AlPSiS, neutral Si monovacancy (V_{Si}) in a sheet, 48-atom cell by r2SCAN+D4 (remark: doubtful) → electron affinity 5.59 eV
Y2Si3 [C2/m, #12] by PET-OMAD-S (machine-learned potential) → volume 19.3 Å³/atom
LiNbRhIn [F-43m, #216] by r2SCAN+SOC (remark: doubtful) → hole mass (harmonic mean over directions) 0.327 m_e
ZrPt3S2Se6 [P3m1, #156], neutral Pt monovacancy (V_{Pt}) (site 2 of 3), 36-atom cell by DFT (LDA) → density of states within about 0.4 eV of the Fermi level 0.367 states/eV per atom
Ni2AuZn [P4/mmm, #123], Hg atom occupying a Zn lattice site (Hg_{Zn}), 1 in 8 by GAM → density of states within about 0.4 eV of the Fermi level 1.042 states/eV per atom, spin polarisation near the Fermi level -32.06 %, net spin moment of the cell 3.19 μB, largest spin moment on one atom 0.240 μB
Mg2La2Sb2N [I4/mmm], (001) surface, 8.0 Å film by DFT-HSE06 (remark: doubtful: it includes the strain energy of another functional's geometry) → surface energy 0.41 J/m2
(110) SrCaSn surface [F-43m, #216], 8.2 Å film by WC → electron affinity 3.21 eV
(11-20) CsCoF3 surface [P63/mmc, #194], 12.5 Å film by r2SCAN+rVV10 (remark: doubtful: the reference from which the result counts may be unsound) → surface energy 0.22 J/m2
Ca2Ir3O8 [R-3m, #166], Ag atom occupying a Ca lattice site (Ag_{Ca}), 1 in 4 by DFT-r2SCAN → substitution energy 6.78 eV
(110) NbV4Mn5 surface [P4/mmm, #123], 6.1 Å film by DFT-r2SCAN (remark: doubtful) → calculated band gap 0.00 eV
(100) TaVGe surface [P4/nmm, #129], 3.6 Å film by DFT-PBEsol → calculated band gap 0.00 eV
GaAl5N4P2 [Cm], neutral Al-on-P antisite (site 2 of 2), 24-atom cell, from the pure elements by DFT (LDA) (remark: doubtful: it includes the strain energy of another functional's geometry) → defect formation energy 3.73 eV
Rb2LiVS4 [Fddd, #70] by DFT-r2SCAN → volume 28.2 Å³/atom; vs observed: volume = 27.53 Å³/atom (diffraction)
YSc2Zn [P4mm, #99], neutral antisite Zn on the Sc sublattice (Zn_{Sc}) (13-fold site), 32-atom cell, from the pure elements by DFT-PBEsol → defect formation energy -0.02 eV
(110) Fr2NaAlCl6 surface [Fm-3m, #225], 10.9 Å film by DFT-r2SCAN → surface energy 0.25 J/m2
MgLa2FeS6 [R-3, #148] by rMS-RPBEl → density of states within about 0.4 eV of the Fermi level 0.463 states/eV per atom, spin polarisation near the Fermi level -72.23 %, largest spin moment on one atom 1.512 μB
Ni4Cu3Al [Pmm2, #25], neutral Cu monovacancy (V_{Cu}) (site 3 of 3), 32-atom cell, from the pure elements by DFT-r2SCAN → defect formation energy 1.41 eV
ramsdellite titania [Pnma, #62], H atom occupying an O lattice site (H_{O}) (site 2 of 2), 1 in 16 by PBEsol+DMFT → largest lasting moment of a d shell in the paramagnet 0.048 μB, largest instantaneous moment of a d shell 1.131 μB
Fe4Pt2Pd2Ni, slab model of the (100) surface, about 11 Å thick (on the ordered crystal's own axes), with Ag for the outermost Pd by DFT-r2SCAN (remark: doubtful) → density of states within about 0.2 eV of the Fermi level 0.617 states/eV per atom, spin polarisation near the Fermi level -55.02 %
Tl3TeO3F3 [R3, #146], Zn atom occupying a Tl lattice site (Zn_{Tl}) (next to 3 F and 3 O), 1 in 9 by DFT (LDA) (remark: doubtful: the moment doesn't fit the electron count, so bands are partly filled on this k-mesh) → net spin moment of the cell 0.880 μB, largest spin moment on one atom 0.174 μB
Li2In2STe3 [C2], neutral In vacancy, 32-atom cell by evGW@r2SCAN → calculated widest gap near the Fermi level 1.452 eV, calculated gap between filled and empty levels 1.452 eV
nickel(II) selenide [R-3m, #166] by DFT (LDA) → density of states within about 0.2 eV of the Fermi level 0.740 states/eV per atom, mean Fermi velocity 4.172 10⁵ m/s
YNi2Ge, slab model of the (10-10) surface, about 10 Å thick (on the ordered crystal's own axes), with Pt for the outermost Ni by DFT-PBEsol → density of states within about 0.2 eV of the Fermi level 0.688 states/eV per atom
Ti2Fe3Sb2 [R3m, #160] by DFT-r2SCAN (remark: doubtful) → mean electron mass 3.40 m_e